{"compound": "InYP2", "space_group": "No. 123", "method": "rVV10", "formation energy [eV/atom]": -0.74}
{"compound": "Mn2AsBr", "space_group": "P3m1", "method": "HSE06", "net magnetic moment [μB/atom]": 0.00}
{"compound": "hexagonal WC", "method": "PBE", "remark": "without LO-TO splitting", "highest zone-center phonon frequency [cm-1]": 611}
{"compound": "Mn2HfTiO6", "space_group": "R3", "system": "+1% biaxial strain in the (0001) plane, other dimensions held", "method": "LDA", "mean distance to the nearest neighbour [Å]": 1.980, "shortest distance from O to its first shell of neighbours [Å]": 1.917, "longest distance from O to its first shell of neighbours [Å]": 2.247}
{"compound": "MgCdBr2I2", "space_group": "No. 25", "system": "strained +3.6% in shear between [010] and [001]", "method": "PBE+D3(BJ)", "mean distance to the nearest neighbour [Å]": 2.644, "shortest distance from Cd to its first shell of neighbours [Å]": 2.632, "longest distance from Cd to its first shell of neighbours [Å]": 2.791}
{"compound": "BiCuSCl2", "space_group": "No. 63", "system": "uniaxial strain ε = -1% along [100]", "method": "LDA", "calculated band gap [eV]": 0.55, "measured": "unstrained BiCuSCl2 (Cmcm): band gap = 1.44 eV (polycrystal, optical transmission)"}
{"compound": "NbBiLi2O6", "space_group": "No. 38", "system": "uniaxial strain ε = +3% along [010]", "method": "PBE", "lattice constant a [Å]": 5.877, "lattice constant b [Å]": 6.980, "lattice constant c [Å]": 7.603, "density [g/cm³]": 4.385, "mean distance to the nearest neighbour [Å]": 1.934, "shortest distance from Nb to its first shell of neighbours [Å]": 1.791}
{"compound": "SnZrSr2O6", "space_group": "No. 38", "method": "rigid-ion Morse (force field)", "remark": "doubtful; without LO-TO splitting", "highest zone-center phonon frequency [cm-1]": 918}
{"compound": "GaAl2Br9", "space_group": "P-3m1", "method": "PET-MAD-S 1.6 (machine-learned potential)", "volume [Å³/atom]": 32.1}
{"compound": "GaInO3", "space_group": "No. 8", "system": "uniaxial strain ε = -3% along [010]", "method": "PBEsol", "volume [Å³/atom]": 11.8, "measured": "unstrained GaInO3 (P63/mmc): volume = 11.42 Å³/atom (diffraction)"}
{"compound": "SnRbBr3", "space_group": "No. 221", "system": "(111) biaxial strain, ε = -0.5%", "method": "PBE", "mean electron effective mass [m_e]": 0.13}
{"compound": "FeCrO3", "space_group": "No. 161", "system": "(0001) biaxial strain, ε = -1%", "method": "PBE", "volume [Å³/atom]": 9.8}
{"compound": "HfSSe", "system": "2D sheet", "method": "HSE06@PBE", "electron affinity [eV]": 4.63}
{"compound": "wurtzite Si0.5Ge0.5", "space_group": "No. 186", "system": "(0001) biaxial strain, ε = +1.2%", "method": "vdW-DF-cx", "remark": "without LO-TO splitting", "highest zone-center phonon frequency [cm-1]": 398, "measured": "Si0.5Ge0.5 (diamond-type random alloy, Fd-3m): highest zone-centre phonon = 490 cm⁻¹ (film, 300 K, Raman scattering)"}
{"compound": "Ti2SrBaO6", "space_group": "No. 6", "system": "(001) biaxial strain, ε = -1.2%", "method": "PBEsol", "calculated smallest direct gap [eV]": 2.665, "measured": "Ti2SrBaO6 (alloy, Pm-3m): smallest direct gap = 3.96 eV (film, optical transmittance)"}
{"compound": "Pb2RbAsBr2", "space_group": "No. 187", "method": "PBE", "formation energy [eV/atom]": -0.86}